compound & space group & case & measured & functional & remark & result \\
\hline
trigonal RuNi2Si6 & P-3m1, no. 164 & (10-10) surface, 13.3 Å film & - & DFT-PBEsol & - & mean density of states in a window of roughly ±0.2 eV centred on E_F 0.320 states/eV per atom \\
trigonal TaWMoP3 & P3m1, no. 156 & Ta_i⁰ center, 24-atom cell, from the pure elements & - & SCAN & doubtful: it includes the strain energy of another functional's geometry & formation energy E_f 6.47 eV \\
Si3C & Imm2 & B substituting for Si (site 1 of 3), 3.33% B & - & DFT-r2SCAN & - & mean density of states in a window of roughly ±0.4 eV centred on E_F 0.090 states/eV per atom \\
trigonal NaLi2H3 & P-3m1, no. 164 & (10-10) surface, 13.1 Å film & - & MS2 & - & electron affinity χ 1.08 eV \\
Al2Ga4P2As3Sb & Cm & - & - & SCAN & doubtful: it includes the strain energy of another functional's geometry & formation energy -0.39 eV/atom \\
rutile-type RhO2 & - & (001) surface, 4.7 Å film & - & DFT-PBE & - & calculated bandgap energy 0.00 eV \\
Zn6SeS2Te3 & P31m & Ga substituting for Zn (next to 2 S, 1 Se and 1 Te), 1 in 18 & - & DFT-PBEsol & doubtful & total spin magnetic moment of the cell 0.247 Bohr magnetons; max. atomic spin moment m_s 0.048 Bohr magnetons \\
baddeleyite (ZrO2) & - & - & volume = 11.73 Å³/atom (298 K, diffraction) & DFT-r2SCAN & - & atomic volume 11.8 A^3/atom \\
orthorhombic ordered Ge0.25Si0.75O2 & Pmmm, no. 47 & Ga_Si center (site 2 of 3), 1 in 12 & - & SevenNet-0 (machine-learned potential) & - & energy of substitution 3.75 eV \\
orthorhombic ordered Mg1.5Zn0.5SO & Cmmm, no. 65 & - & - & PBEsol+D3 & - & hole effective mass (harmonic mean over directions) 1.179 m_e \\
monoclinic ordered W0.5Mo0.5Se0.5Te1.5 & Pm, no. 6 & - & - & PET-OMat-S (machine-learned potential) & doubtful: it includes the strain energy of another functional's geometry & formation energy -0.27 eV/atom \\
1T-NiTe2 & P-3m1 & neutral Te-on-Ni antisite, 27-atom cell, Ni-rich & - & revPBE & doubtful: it includes the strain energy of another functional's geometry & formation energy E_f 3.17 eV \\